Calculated properties

Calculations on monoclinic In$_{2}$ScYN$_{4}$ in #8 with DFT (PBE) yield a calculated lowest direct band-gap energy E$_{dir}$ of 1.346 eV. With DFT (PBE), we obtain for the neutral Na vacancy (VNa) in tetragonal NaH in #139 (biaxially strained by +1% in the (001) plane, supercell of 32 atoms, hydrogen-rich) a defect formation energy of 2.6 eV. With DFT (PBEsol), we obtain for the (001) facet of monoclinic Sn$_{3}$Ge in #15 (7.9 Å thick) a workfunction of 4.1 eV. Calculations on a neutral In-on-As antisite in InAlAsSb in R3m (28-atom cell, from the pure elements) with DFT (PBE) yield a defect formation energy of 2.3 eV. With SevenNet-l3i5 (machine-learned potential), we obtain for P substituting for N (PN) (site 2 of 2) in monoclinic NbTa$_{5}$N$_{3}$ in #8 (1 of 9 replaced) a substitutional energy of 2.0 eV. Calculations on tetragonal Co$_{3}$Pt$_{4}$Fe in #115 with DFT (PBE) yield a magnetic moment of 1.2 Bohr magnetons per atom. With optB86b-vdW, we obtain for trigonal W$_{3}$Hf$_{3}$C$_{2}$N$_{4}$ in #150 an electronic density of states near the Fermi level (within about 0.4 eV) of 0.320 states/eV per atom. Calculations on monoclinic Al$_{3}$GaP$_{2}$As$_{2}$ in #6 with HSE06 hybrid DFT yield a calculated largest E$_{g}$ near the Fermi energy of 2.115 eV and a calculated ε(lowest unoccupied) − ε(highest occupied) of 2.115 eV. With DFT-LDA, we obtain for an ultrathin sheet of hexagonal Ga$_{2}$TeSe in #186 (1L) a formation energy of -0.4 eV atom⁻¹. With DFT-LDA, we obtain for the (001) facet of monoclinic Al$_{5}$Cd in #10 (21.6 Å thick) a calculated VBM–CBM gap of 0.0 eV. Calculations on monoclinic Mg$_{2}$SiGeO$_{6}$ in #8 with MACE-MPA-0 (machine-learned potential) yield a volume of 11 Å³ per atom. With rev-vdW-DF2, we obtain for an ultrathin sheet of trigonal HfSeTe in #156 (thickness of 5 layers) (remark: doubtful: it includes the strain energy of another functional's geometry) a cleavage energy E$_{cl}$ of 0.3 J/m². Calculations on the (001) surface of alpha-cristobalite GeO2 in P41212 (11.0 Å film) with HSE03 yield a calculated VBM–CBM gap of 3.4 eV. In the lab, bulk GeO2 (rutile, P42/mnm) shows a band gap of 4.6 eV (single crystal, spectroscopic ellipsometry). With r2SCAN+rVV10, we obtain for tetragonal ZrTiCN in #123 an electronic density of states near the Fermi level (within about 0.2 eV) of 0.315 states/eV per atom and a ⟨v$_{F}$⟩ of 6.433 10⁵ m/s. With PET-MAD-S 1.6 (machine-learned potential), we obtain for rhombohedral Sr$_{2}$NF in #166 a K$_{0}$ of 57 GPa. With DFT (PBEsol), we obtain for the (100) facet of tetragonal TiZrO$_{4}$ in #119 (5.8 Å thick) a surface energy γ of 0.8 J/m². With r2SCAN meta-GGA, we obtain for monoclinic Sn$_{4}$Ni$_{3}$ in #12 a formation energy of -0.2 eV atom⁻¹. When Sn4Ni3 (C2/m) is measured, the formation enthalpy is -168 kJ/mol. Calculations on a sheet of GaSe in P-6m2 (4 layers) with HSE06@PBE yield a calculated lowest direct band-gap energy E$_{dir}$ of 1.780 eV. In experiments on bulk GaSe (ε, P-6m2), the smallest direct gap is 2.13 eV (single crystal, 4.2 K, magneto-optical absorption). With DFT (PBE), we obtain for the (11-20) facet of hexagonal close-packed Lu (10.5 Å thick) an electronic density of states near the Fermi level (within about 0.2 eV) of 1.844 states/eV per atom. Calculations on the neutral Si vacancy (VSi) (4-fold site) in orthorhombic Si$_{2}$GeN$_{4}$ in #74 (supercell size: 28 atoms, reference: pure elements) with DFT (PBE) yield a defect formation energy of 9.0 eV. With PBE+D3(BJ), we obtain for monoclinic ZrHf$_{2}$S$_{5}$Se in #8 (remark: doubtful) a conduction-band effective mass of 0.54 m_0. Calculations on the (111) surface of δ-TiH2 in Fm-3m (7.7 Å film) with DFT (PBE) yield a workfunction of 4.2 eV. Calculations on the (101) surface of SrNi2Ge2 in I4/mmm (11.5 Å film) with WC (remark: doubtful: it includes the strain energy of another functional's geometry) yield a surface energy γ of 1.2 J/m². With DFT-LDA, we obtain for the neutral Cu vacancy (VCu) (next to 8 Al) in orthorhombic Al$_{6}$Cu$_{5}$Ir in #47 (24-atom supercell) an electronic density of states near the Fermi level (within about 0.4 eV) of 0.244 states/eV per atom. With EAM (force field), we obtain for orthorhombic NiCoFe in #44 a Voigt–Reuss–Hill shear modulus of 53.85 GPa and a Young's modulus (Voigt–Reuss–Hill average) of 144.8 GPa. Experiment gives NiCoFe (alloy, Fm-3m) a shear modulus of 65 GPa (isotropic average from single-crystal sound velocities). Experiment gives NiCoFe (Fm-3m) a Young's modulus of 162 GPa (polycrystal). Calculations on the (11-20) facet of trigonal GeSi$_{3}$ in #156 (5.8 Å film with H-terminated surfaces) with HSE06@PBE yield a calculated lowest direct band-gap energy E$_{dir}$ of 3.159 eV. With DFT-LDA, we obtain for hexagonal CSi$_{5}$ in #187 an electronic density of states near the Fermi level (within about 0.4 eV) of 0.135 states/eV per atom. With DFT (PBEsol), we obtain for the (001) facet of B1 PbSe (12.2 Å thick) an ionization potential (IP) of 4.5 eV. Calculations on P substituting for O (next to 1 Hf and 2 Zr) in HfZr2TiO8 in Cmmm (1 in 16) with DFT-LDA yield a total magnetic moment per cell of 1 Bohr magnetons and a maximum atom-resolved spin moment of 0.257 Bohr magnetons. Calculations on CuAg3I4 in P-43m with DFT (PBEsol) yield a harmonic average of the effective mass of holes over crystal directions of 0.383 m_0, a Voigt–Reuss–Hill shear modulus of 8.08 GPa, a Young's modulus (Voigt–Reuss–Hill average) of 22.61 GPa, a largest normal-mode wavenumber at the simulation cell's Brillouin-zone center of 139.4 cm⁻¹ and a mixing energy relative to CuI and AgI in the F-43m structure of 4.901 meV/atom. Calculations on the (11-20) facet of rhombohedral SbAs in #160 (10.1 Å thick) with CHGNet 0.3.0 (machine-learned potential) yield a surface energy γ of 0.1 J/m². Calculations on Zr substituting for Hf (ZrHf) (site 2 of 2) in tetragonal Hf$_{2}$GeSiO$_{8}$ in #82 (1 of 4 replaced) with HSE06@PBE yield a calculated largest E$_{g}$ near the Fermi energy of 6.357 eV and a calculated ε(lowest unoccupied) − ε(highest occupied) of 6.357 eV.